Simulation summary

In3Pd2 (space group P-3m1, no. 164), +1.2% [0001] uniaxial strain
functional: DFT (PBEsol)
remark: doubtful
strain energy Es: 1.030 meV/atom

ZnCdTe2 (space group P-4m2, no. 115)
functional: bond-order (force field)
structural energy difference relative to the R3m form: -11.37 meV/atom

Zn2Pd (space group P4/mmm, no. 123)
functional: PET-MAD-S 1.6 (machine-learned potential)
ΘD (elastic): 296.6 K

Au4Sc2Mg2B (space group I4/mmm, no. 139), lattice parameters set to Mg2Sc2Ir4B values
functional: DFT-LDA
theoretical band gap Eg: 0.00 eV

Lu2AlSn3O6 (space group C2/m), on the lattice of Lu2ScSn3O6
functional: HISS
density of states within about 0.4 eV of the Fermi energy: 0.107 states/eV per atom

BiIrTi6 (space group Pm-3, no. 200), +1.5% equibiaxial strain in (001), other strain components zero
functional: HSE06 hybrid DFT
density of states within about 0.2 eV of the Fermi energy: 0.427 states/eV per atom
strain energy Es: 7.934 meV/atom
avg. in-plane stress (+ = tension): 4.947 GPa

Pd7Ti (space group Fm-3m, no. 225), ε_biax = +3% in the (001) plane
functional: HISS
average volume per atom: 15.1 Å^3/atom

hawleyite (CdS)
functional: DFT (PBEsol)
ΔEf: -0.64 eV per atom
lab value: formation enthalpy -147.6 kJ/mol (powder, 298 K, oxide melt drop solution calorimetry)